Simulation summary

SrCuSeF (P4/nmm)
functional: PET-MAD-S 1.6 (machine-learned potential)
volume: 18.2 Å³ per atom
measured: volume = 18.25 Å³/atom (diffraction)

LaYAl2O6 (Imm2), at 3 gigapascals
functional: LAK
remark: doubtful
hole mass (harmonic mean over directions): 1.678 m_e

Ba2Sr4N3H3 (C2/m), +0.5% isotropic strain within the (010) plane
functional: HSE06
volume: 20.9 Å³ per atom

HfZrSi4C6 (Cm)
functional: GGA-PBEsol
calculated smallest direct gap: 0.333 eV

Ta2Co3Ir (R-3m)
functional: GGA-PBEsol
volume: 13.1 Å³ per atom

Pt4AuNi5 (P4/mmm), ferromagnetic order
functional: GGA-PBEsol
density of states within about 0.4 eV of the Fermi level: 1.452 states/eV per atom
spin polarisation near the Fermi level: -36.21 %
largest spin moment on one atom: 0.724 μB

Cd2HfZrN4 (P2/m)
functional: HSE06
remark: doubtful
hole mass (harmonic mean over directions): 0.569 m_e

CaMg5Se6 (C2/m), +0.8% isotropic strain within the (100) plane
functional: GGA-PBEsol
hole mass (harmonic mean over directions): 0.375 m_e
energy relative to the unstrained cell: 1.010 meV/atom
mean in-plane stress, positive in tension: 0.982 GPa

cesium hexafluoroosmate(V) (R-3m), -0.5% uniaxial deformation along [1-100]
functional: rVV10
largest spin moment on one atom: 2.191 μB

UFe2Si2 (I4/mmm), +0.75% isotropic strain within the (001) plane
functional: LDA (VWN)
density of states within about 0.2 eV of the Fermi level: 0.900 states/eV per atom
largest spin moment on one atom: 0.000 μB

C14H12Cl6Si2 (P-1), at 1.5 gigapascals
functional: PBEsol+D3(BJ)
calculated smallest direct gap: 4.028 eV

Ta4VMn5 (P4/mmm), +2% isotropic strain within the (001) plane
functional: optB88-vdW
calculated band gap: 0.00 eV

CoGaGe (Pnma), -2.25% isotropic strain within the (001) plane
functional: GGA-PBEsol
calculated band gap: 0.00 eV

Fe4TiSi3 (P4/mmm), -2% isotropic strain within the (001) plane
functional: AM05
density of states within about 0.2 eV of the Fermi level: 0.244 states/eV per atom

Co2Ru4Ni6Cu3 (C2/m), -1.5% uniaxial deformation along [010]
functional: PBEsol+DMFT
calculated band gap: 0.00 eV

Ge4SSeTe2 (P4/mmm)
functional: r²SCAN
lattice constant a: 4.078 Å
lattice constant c: 11.53 Å
density: 5.690 g/cm³
mean distance to the nearest neighbour: 2.837 Å